DFT results

## Al₃W (space group I4/mmm)
PET-MAD-S 1.6 (machine-learned potential) results
volume: 14.9 Å³/atom

## Ge₃Si₃N₈ (space group Cc)
hybrid DFT (HSE06) results
calculated smallest direct gap: 4.671 eV

## BiScSe2Te (space group R3m)
PET-MAD-S 1.6+D3(BJ) (machine-learned potential) results
remark: without LO-TO splitting
highest zone-center phonon frequency: 250 cm-1

## ZrMgLi₂O₄ (space group I-4m2), +1.6% uniaxial strain along [001], other dimensions held
DFT (r2SCAN) results
remark: without LO-TO splitting
highest zone-center phonon frequency: 540 cm-1

## GaScSe₂Te (space group R3m)
optB88-vdW results
lowest optical phonon at the zone centre (negative if imaginary): -39.03 cm⁻¹

## Hf2TiNbN4 (space group Cmmm)
PET-MAD-S 1.6 (machine-learned potential) results
volume: 10.9 Å³/atom

## HfGeZrTiO₈ (space group I-4)
hybrid DFT (HSE06) results
calculated smallest direct gap: 5.148 eV

## AuYCs₂Cl₆ (space group Fm-3m), on the lattice of Rb2YAuCl6
PBE0@PBE results
calculated band gap: 4.24 eV

## Y2SSe2 (space group P-6m2), +2% biaxial strain in the (0001) plane
SCAN results
volume: 30.7 Å³/atom

## AgAu2N (space group P4/mmm)
SCAN results
lowest optical phonon at the zone centre (negative if imaginary): -30.44 cm⁻¹

## Ti₃ZrO₈ (space group P2), at 5 GPa
HSEsol results
calculated smallest direct gap: 4.465 eV

## rock-salt HfN, +0.75% biaxial strain in the (001) plane
revPBE results
density of states within about 0.2 eV of the Fermi level: 0.319 states/eV per atom
mean Fermi velocity: 10.44 10⁵ m/s

## NbTaY₂O₈ (space group C222), at 3 GPa
GLLB-SC results
calculated band gap: 4.51 eV

## Bi₂Hg₃ (space group Pn-3m)
DFT (LDA) results
calculated band gap: 0.00 eV

## SnMnCu₂ (space group Cmcm), -0.75% biaxial strain in the (100) plane
DFT (r2SCAN) results
density of states within about 0.2 eV of the Fermi level: 0.398 states/eV per atom
spin polarisation near the Fermi level: -32.59 %
largest spin moment on one atom: 3.889 μB
energy relative to the unstrained cell: 1.050 meV/atom
mean in-plane stress, positive in tension: -1.359 GPa
lab value: unstrained SnMnCu2 (Heusler, Fm-3m): ordered moment = 4.1 μB (for Mn)

## Mo5Ge3 (space group I4/mcm), +0.8% biaxial strain in the (001) plane
DFT (r2SCAN) results
volume: 15.2 Å³/atom

## WZrGeSi₃ (space group Amm2)
PET-OMAD-S (machine-learned potential) results
shear modulus (Hill average): 97.85 GPa
Young's modulus (Hill average): 244.1 GPa
Poisson's ratio (Hill average): 0.247
longitudinal speed of sound in a polycrystal: 6.052 km/s
transverse speed of sound in a polycrystal: 3.507 km/s
elastic Debye temperature: 469.6 K

## olivine FePO4 (space group Pnma)
DFT (r2SCAN) results
remark: not the ground state
calculated band gap: 0.87 eV

## In₆P₄SbAs (space group Pm)
LAK results
calculated band gap: 0.57 eV

## SnCdCu₂O₄ (space group C2/m), -2.4% biaxial strain in the (100) plane
PBE+D3 results
calculated band gap: 0.00 eV

## PtAl2 (space group I4/mmm), -3% biaxial strain in the (001) plane
DFT-PBE results
volume: 14.7 Å³/atom
lab value: unstrained PtAl2 (Fm-3m): volume = 17.20 Å³/atom (diffraction)

## cubic perovskite TiSrO₃, -1% uniaxial strain along [001]
PET-OMat-S (machine-learned potential) results
remark: without LO-TO splitting
highest zone-center phonon frequency: 525 cm-1
lab value: unstrained TiSrO3 (cubic perovskite, Pm-3m): highest zone-centre phonon = 546 cm⁻¹ (earlier experimental reports)

## Co₂CaP₂ (space group I4/mmm)
DFT-PBE results
density: 5.136 g/cm³
mean distance to the nearest neighbour: 2.389 Å
lattice constant a: 3.853 Å
lattice constant c: 9.578 Å
mean distance from the Ca site to its 22 nearest neighbours: 3.230 Å
lab value: a = 3.858, c = 9.593 Å

## Ta₂SnMnO₈ (space group C2/m), +1.6% biaxial strain in the (100) plane
DFT-PBE results
largest spin moment on one atom: 4.830 μB
energy relative to the unstrained cell: 2.297 meV/atom
mean in-plane stress, positive in tension: 1.509 GPa